Computed values

r²SCAN run on NaVF4 [P21/c] finished: largest atomic spin magnetic moment = 1.610 μB
rVV10 run on Sb2Se3 [P2_1/c] finished: cell volume per atom = 29 Å³ per atom; vs measured: Sb2Se3 (Pnma): volume = 26.92 Å³/atom (diffraction)
HSE06 run on ScZnVO4 [Imma] finished: largest atomic spin magnetic moment = 1.838 μB
LDA run on Ca3MgO4 [Pmmm], Au dopant on a Mg site (Au(Mg)), sublattice concentration 1/4 (remark: doubtful: it includes the strain energy of another functional's geometry) finished: substitution energy E_sub = 5.9 eV